DFT results

Within DFT-r2SCAN, CuAsS (space group P-3m1) (-0.8% biaxial strain in the (10-10) plane) is found to have a volume of 19.1 Å3/atom. In the lab, unstrained CuAsS (Pnma) shows a volume of 19.35 Å³/atom (298 K, diffraction).
orthorhombic ordered Ga<sub>0.625</sub>Al<sub>0.375</sub>Sb (space group Amm2) was studied in PET-OMAD-S (machine-learned potential), where its volume equals 28.7 Å3/atom.
Within DFT-r2SCAN, MgCl2 (space group P42/mnm) is found to have a volume of 21.7 Å3/atom. Experiment gives MgCl2 (P-3m1) a volume of 22.68 Å³/atom (diffraction).
Within PET-MAD-S 1.6 (machine-learned potential), tetragonal Nb1 Rh2 Zn1 (space group P4/mmm) is found to have a volume of 14.6 Å3/atom.
hexagonal Al3 Cu2 Sr1 (space group P6/mmm) was studied in DFT-r2SCAN, where its volume equals 17.9 Å3/atom.
monoclinic Sn5 Te1 (space group C2/m) was studied in DFT-PBEsol, where its volume equals 26.5 Å3/atom.
Within SG4, tetragonal Ag1 Al1 Ti2 (space group P4/mmm) is found to have a volume of 16.0 Å3/atom.
orthorhombic ordered Mg<sub>0.75</sub>Zn<sub>0.25</sub>O (space group Pmmm) (at 12 GPa) was studied in BLYP, where its volume equals 9.4 Å3/atom.
Within DFT (LDA), orthorhombic Bi2 S2 Se1 (space group Immm) is found to have a volume of 28.6 Å3/atom.
tetragonal As1 Li2 Se4 Tl1 (space group I-42m) was studied in MACE-MPA-0 (machine-learned potential), where its volume equals 26.8 Å3/atom.
orthorhombic Al5 Sn1 (space group Cmmm) was studied in PET-OMAD-S (machine-learned potential), where its volume equals 17.9 Å3/atom.
tetragonal ordered Pd<sub>2</sub>Ge<sub>0.5</sub>Si<sub>0.5</sub> (space group P4/mmm) was studied in MACE-MPA-0 (machine-learned potential), where its volume equals 16.3 Å3/atom.
orthorhombic Al1 Cu1 Pt1 (space group Imm2) was studied in optB86b-vdW, where its volume equals 13.6 Å3/atom.
Within SevenNet-l3i5 (machine-learned potential), Cu3Zn2Sb (space group P-3m1) is found to have a volume of 15.4 Å3/atom.
SrNiTeO6 (space group P312) was studied in DFT-r2SCAN, where its volume equals 13.2 Å3/atom.
Within DFT-HSE06, rhombohedral Nb1 Ru1 Ti3 (space group R3m) is found to have a volume of 16.1 Å3/atom.
Within PET-MAD-S 1.6 (machine-learned potential), tetragonal Hg2 Se2 Te1 Zn1 (space group I-4m2) is found to have a volume of 29.0 Å3/atom.
Within DFT-HSE06, monoclinic Al4 As2 In1 Sb3 (space group Cm) (under uniaxial strain of +1% in the [010] direction) is found to have a volume of 27.7 Å3/atom.
orthorhombic Au2 Cu1 Ni1 Sn2 (space group Immm) was studied in DFT-r2SCAN, where its volume equals 17.6 Å3/atom.
BAl3PSb3 (space group R3m) was studied in HSE12s, where its volume equals 24.8 Å3/atom.
Within DFT-HSE06, tetragonal Cu1 Ge1 Zr2 (space group P4/mmm) is found to have a volume of 17.9 Å3/atom.
Within DFT-PBEsol, Sc2In3N5 (space group Imm2) is found to have a volume of 14.9 Å3/atom.
Within PET-OMat-S+D3(BJ) (machine-learned potential), orthorhombic Sb2 Te3 (space group Pnma) is found to have a volume of 31.8 Å3/atom. Experiment gives Sb2 Te3 (R-3m) a volume of 31.24 Å³/atom (diffraction).
rhombohedral Co1 Ta2 V3 (space group R-3m) was studied in DFT-r2SCAN, where its volume equals 14.3 Å3/atom.